SrZn2O3 [Immm] | DD-r2SCANH with spin-orbit coupling | bandgap difference (lowest direct − fundamental, DD-r2SCANH) 0.67 eV
ThNi2In [Pmma] | DFT-r2SCAN | crystal density 10.17 g/cm3 | decomposition energy ΔEd (compound minus competing phases) 2 meV/atom | crystal binding energy relative to isolated atoms 4.84 eV per atom | density of states at the Fermi level 0.43 per eV per atom
CuNb4Te2Se6 [C2/m] | DFT-r2SCAN | volume per atom 22.9 A^3/atom
wurtzite CdTe [P63mc] | DFT-r2SCAN | computed band gap Eg 1.20 eV; vs measured: CdTe (P63mc): band gap 1.47 eV (film, UV-Vis absorption)
Cu2CdSnSe3S [Cm] | DFT-r2SCAN | volume per atom 23.6 A^3/atom
Sc(TeO3)F [P21/m] | DFT-r2SCAN | modulus of elasticity in shear 33 GPa | Young's modulus E 87 GPa
AgIrS2 [P21/m] | HSE06 with spin-orbit coupling where it matters, averaged at 300 K, over all directions | avg. mh* at the HSE06 level 0.92 m_0
Ti7Bi [I4/mmm] | r2SCAN+rVV10 | modulus of elasticity in shear 43 GPa | Young's modulus E 115 GPa
InSbSe [Pbam] | HSE06 with spin-orbit coupling | computed band gap Eg 1.05 eV
Fe2Pt [I4/mmm] | DFT-r2SCAN | K0 197 GPa
WIr2Zn [P4/mmm] | DFT-r2SCAN | crystal density 18.42 g/cm3 | decomposition energy ΔEd (compound minus competing phases) -6 meV/atom | crystal binding energy relative to isolated atoms 6.26 eV per atom | density of states at the Fermi level 0.42 per eV per atom
ThFeAl4 [Cmcm] | DFT-r2SCAN | K0 96 GPa
Li2PbGeS4 [I-42m] | DD-r2SCANH with spin-orbit coupling | computed band gap Eg 2.48 eV; vs measured: band gap 2.41 eV
La2Ir2Si [C2/c], (31-1) surface | DFT (LDA) | work function φ 3.50 eV
TaIr2Zn [I4/mmm] | DFT-r2SCAN | crystal density 17.67 g/cm3 | decomposition energy ΔEd (compound minus competing phases) -59 meV/atom | crystal binding energy relative to isolated atoms 6.56 eV per atom | density of states at the Fermi level 0.25 per eV per atom
chalcopyrite AgGaS2 [I-42d], (101) surface | r2SCAN+rVV10 | γ_surf 0.61 J m-2
Zr5NbC6 [C2/m], dilute Si impurity | DFT-r2SCAN | solution energy of Si on the C site 2.16 eV | E_sol(Si_C) at the solubility limit 2.90 eV | volume change per Si atom substituting for C 11.8 Å³
HoNiSi2 [Cmcm] | DFT-r2SCAN | heat of formation -0.88 eV per atom
K2W2O7 [P21/c], neutral missing W atom, W-rich | DFT-r2SCAN | E_f 12.63 eV
B32 LiCd (111) | DFT-r2SCAN | work function φ 3.04 eV
ZnSnSbP [I212121] | r2SCAN+rVV10 | crystal density 5.28 g/cm3 | decomposition energy ΔEd (compound minus competing phases) 56 meV/atom | crystal binding energy relative to isolated atoms 2.99 eV per atom
Zr2MoIn (110) [Fm-3m] | RPBE | DFT (RPBE) adsorption energy for N* -2.22 eV
InAlS3 [P61] | DFT-HSE06 | computed band gap Eg 3.47 eV
NaCN2H [Pbcm] | DD-r2SCANH | computed band gap Eg 7.75 eV
Zr3B4 (001) [Immm] | the study of adsorption in BEEF-vdW (on RPBE's structures) | BEEF-vdW ensemble standard deviation of the CO adsorption energy 0.29 eV
Ba6Au3Sb (100) [P21/m] | DFT-r2SCAN | γ_surf 0.39 J m-2
Dy2NiSb4 [P-4m2] | r2SCAN+rVV10 | volume per atom 24.4 A^3/atom
Ba3In2Sn3 [Cmcm] | DFT-PBEsol | crystal density 6.06 g/cm3 | decomposition energy ΔEd (compound minus competing phases) 15 meV/atom | density of states at the Fermi level 0.27 per eV per atom
Ho5Os2Te2 [Cmce] | DFT-r2SCAN | volume per atom 25.7 A^3/atom
CdGa4Sb4Se (10-11) [R3m] | r2SCAN+rVV10 | γ_surf 0.76 J m-2
MnSn2 [I4/mcm] | DFT-r2SCAN | crystal density 7.68 g/cm3 | crystal binding energy relative to isolated atoms 3.23 eV per atom | density of states at the Fermi level 0.36 per eV per atom
Sr8Hf7ZrN16 [C2/m] | r2SCANh | heat of formation -1.60 eV per atom